First-principles data

Li2TiSiO5 in C2/c / r²SCAN / calculated electronic band gap 3.33 eV
MnB2O4 in C222 / r2SCAN+U / max. atomic moment 4.40 Bohr magnetons / saturation magnetisation μ_0M_s 0.00 T / lowest energy among non-FM spin configurations, referenced to FM -4 meV per magnetic atom
Mg2PdPt in P4/mmm / r²SCAN / average volume per atom 15.5 Å^3/atom
RbMn2TaS4 in Cm / r2SCAN+rVV10 / max. atomic moment 3.58 Bohr magnetons / saturation magnetisation μ_0M_s 0.00 T / lowest energy among non-FM spin configurations, referenced to FM -11 meV per magnetic atom
KAl2PS6 in I422 / r²SCAN / average volume per atom 27.5 Å^3/atom
Ti3PO2 in P-3m1 / r²SCAN / max. atomic moment 0.81 Bohr magnetons / saturation magnetisation μ_0M_s 0.00 T / absolute spin polarisation at the Fermi level 0.0 %
NiMnSe2 in Pmma / r²SCAN / max. atomic moment 4.21 Bohr magnetons / saturation magnetisation μ_0M_s 0.00 T / lowest energy among non-FM spin configurations, referenced to FM -94 meV per magnetic atom
LiCoF4 in P21/c / r2SCAN+rVV10 / max. atomic moment 3.02 Bohr magnetons / saturation magnetisation μ_0M_s 0.00 T / lowest energy among non-FM spin configurations, referenced to FM -69.7 meV per magnetic atom; vs measured: ordered moment 3.62 μB (for Co, 2 K, neutron powder diffraction)
K2NiCoCl6 in P21/c / r2SCAN+U+rVV10 / formation energy per atom -1.52 eV per atom
double perovskite Ca2MgTeO6 / r²SCAN / high-frequency dielectric constant ε∞ (r2SCAN) 3.45
GdPd6Pt2Bi in Amm2 / r²SCAN / modulus of rigidity (G) 50 GPa / E 135 GPa
LaOsAs2 in Pmma / r²SCAN / formation energy per atom -0.80 eV per atom
NaNiF4 in Cmc21 / r²SCAN / mass per unit volume 3.63 g/cm3 / formation energy ΔEcp relative to the most competing phases 35 meV per atom / cohesive energy 3.87 eV per atom / D(EF) 0.15 per eV per atom
V4NiP in I422 / r²SCAN / average volume per atom 12.4 Å^3/atom
LuPO4 (lutetium phosphate) in P6422 / GGA-PBE / average volume per atom 14.0 Å^3/atom; vs measured: LuPO4 (I41/amd): volume 11.40 Å³/atom (diffraction)
K2NaInBi2 in Ibam / HSE / calculated smallest direct gap 0.64 eV
AcMg2FeH8 in P-3m1 / r²SCAN / mass per unit volume 4.89 g/cm3 / formation energy ΔEcp relative to the most competing phases 20 meV per atom / cohesive energy 2.93 eV per atom / D(EF) 0.16 per eV per atom
LuCd2NbO6 in R-3 / HSE / average volume per atom 13.2 Å^3/atom
Li2BeF4 (FLiBe) in Pmn21 / r²SCAN / mass per unit volume 2.30 g/cm3 / formation energy ΔEcp relative to the most competing phases 60 meV per atom / cohesive energy 4.77 eV per atom
MnNbI6 in P312 / r2SCAN+U+rVV10 / average volume per atom 36.5 Å^3/atom
Rb2NaNiCl6 in Fm-3m / r2SCAN+rVV10 / mass per unit volume 3.14 g/cm3 / cohesive energy 3.26 eV per atom / D(EF) 0.474 per eV per atom
RbMn2PO in I4mm / r2SCAN+rVV10 / mass per unit volume 4.17 g/cm3 / formation energy ΔEcp relative to the most competing phases 163 meV per atom / cohesive energy 3.91 eV per atom
KMn2H5 in P321 / r²SCAN / average volume per atom 15.1 Å^3/atom
SrB2O4 (strontium metaborate) in C2/c / r²SCAN / modulus of rigidity (G) 37 GPa / E 96 GPa
Mg2ThSe4 in Cccm / r2SCAN+rVV10 / mass per unit volume 5.67 g/cm3 / formation energy ΔEcp relative to the most competing phases 118 meV per atom / cohesive energy 4.57 eV per atom
Cs3TaS4 in I-43m / r2SCAN+rVV10 / formation energy per atom -1.48 eV per atom
C3H3N3I in P-1 / a learned potential, which relaxed it where DFT didn't / V (MLIP-relaxed) 14.44 Å^3/atom / formation energy (MLIP relaxation, no DFT) 0.250 eV per atom / energy above the convex hull after relaxation with a machine-learned potential alone 469 meV per atom
Li3Cr3VO8 in C2/m / r2SCAN+U / average volume per atom 9.4 Å^3/atom
Li2Rh2Be15 in P-6m2 / GGA-PBE / compression modulus 118 GPa
ordered Sn0.6Ge0.4O2 in P21/c, compare: mixture / RPBE / GGA-RPBE atomic volume 11.51 Å^3/atom / formation energy computed using the RPBE functional -1.357 eV per atom
Sc2SbS3I3 in P21/m / r2SCAN+D4 / average volume per atom 31.5 Å^3/atom
CrPS4 (chromium thiophosphate) in C2/m / GGA-PBE / formation energy per atom -0.45 eV per atom